Calculated properties

As measured, ZrSi2 (Cmcm) has a work function of 3.8 eV (298 K).
Task: estimate the r2SCAN+rVV10 result for the (001) surface of ZrSi2 (Cmcm) (3.7 Å film).
Answer: workfunction 4.24 eV

Task: estimate the EAM (force field) result for the (11-20) face of CoAgAl (P3m1) (7.0 Å slab).
Answer: surface energy 1.28 J m-2

Task: estimate the rev-vdW-DF2 result for a freestanding sheet of Ge2SSe (Pmc21) (thickness of 4 layers) (remark: doubtful).
Answer: electron affinity χ 4.13 eV

Task: estimate the GGA-PBEsol result for MgCoF4 (Cmmm) (remark: without LO-TO splitting).
Answer: ω_max(Γ) 508 1/cm

Q: What does LDA give for the (11-20) face of BeZnO2 (P3m1) (8.9 Å slab)?
A: The calculated band gap Eg is 2.35 eV.

Task: estimate the PBE+rVV10L result for the (110) face of zinc blende indium mononitride (5.4 Å slab) (remark: doubtful: it includes the strain energy of another functional's geometry).
Answer: surface energy 1.53 J m-2

Q: What does HSE06@PBE give for the (11-20) surface of InAlN2 (R3m) (8.3 Å film)?
A: The valence band maximum below the vacuum level is 5.96 eV.

As measured, SnSe2 (P-3m1) has an electron affinity of 5.18 eV (n-type).
Task: estimate the r2SCAN+rVV10 result for the (110) face of stannic selenide (SnSe2) (I-42d) (8.2 Å slab).
Answer: electron affinity χ 4.76 eV

Task: estimate the LDA result for the (010) surface of Nb2AsP (Imm2) (6.8 Å film) (remark: doubtful: it includes the strain energy of another functional's geometry).
Answer: surface energy 2.83 J m-2

Q: What does GGA-PBE give for the (111) face of α′-Ag3In (Pm-3m) (7.3 Å slab)?
A: The mean NN distance is 2.974 Å, the separation of the film's two opposite outermost atomic planes is 5.254 Å and the minimum nearest-neighbour distance is 2.962 Å.

Q: What does SevenNet-l3i5 (machine-learned potential) give for the (001) face of orthorhombic nickel monosilicide (Pnma) (14.1 Å slab)?
A: The surface energy is 1.68 J m-2.

Task: estimate the HSE06 result for a (110) surface slab of MnZnS2 (~7 Å slab cut parallel to the {100} planes of the cubic parent structure) (remark: doubtful: this k-mesh is coarse for a metal).
Answer: workfunction 3.95 eV

Q: What does PET-OMat-S (machine-learned potential) give for In2CS (R3m)?
A: The frequency of the lowest Γ-point optical mode (negative values denote imaginary frequencies) is 66.98 1/cm.

Q: What does MACE-MPA-0 (machine-learned potential) give for the (11-20) face of Na6SbBi (P-6m2) (13.6 Å slab)?
A: The surface energy is 0.31 J m-2.

Q: What does GGA-PBEsol give for a substitutional O impurity at the N site (O_N) (site 5 of 8) in W3Mo5N8 (P3m1) (4.17% O-doped)?
A: The D(E) averaged from about 0.4 eV below to about 0.4 eV above EF is 0.413 states/eV per atom.

Q: What does LDA give for the (001) face of Ba2MnO3 (C2/c) (19.0 Å slab) (remark: not the ground state)?
A: The magnetic moment is 0.83 Bohr magnetons per atom.

Task: estimate the PET-MAD-S 1.6 (machine-learned potential) result for the (110) face of Hf2TiC3 (I4/mmm) (9.0 Å slab).
Answer: surface energy 1.83 J m-2

Q: What does GGA-PBEsol give for the (010) face of Ga3AlAs2P2 (Cm) (9.8 Å slab)?
A: The electron affinity χ is 4.46 eV.

Task: estimate the GGA-PBEsol result for the (110) face of KFe2S3 (Cmcm) (20.0 Å slab) (remark: doubtful).
Answer: calculated band gap Eg 0.00 eV

Q: What does GGA-PBE give for the (110) face of L10 AuAg (P4/mmm) (12.3 Å slab)?
A: The mean NN distance is 2.892 Å, the separation of the film's two opposite outermost atomic planes is 10.36 Å and the minimum nearest-neighbour distance is 2.860 Å.

Q: What does GGA-PBE give for ScAlTa2O8 (Imm2)?
A: The cell length a is 6.655 Å, the cell length b is 6.683 Å and the c is 6.143 Å.

Experiment gives Ni3Te2 (P21/m) a volume of 17.41 Å³/atom (diffraction).
Task: estimate the MACE-MPA-0 (machine-learned potential) result for Ni3Te2 (P21/m).
Answer: volume per atom 17.5 Å^3/atom

Task: estimate the PBEsol0 result for Hf2TiVO8 (Pm).
Answer: calculated HOMO-LUMO gap 3.455 eV and maximum site-projected spin moment 0.731 μ_B

Task: estimate the GGA-PBEsol result for K2NaLiTa4O12 (Amm2).
Answer: Na–neighbour distance averaged over the 4 closest atoms 2.607 Å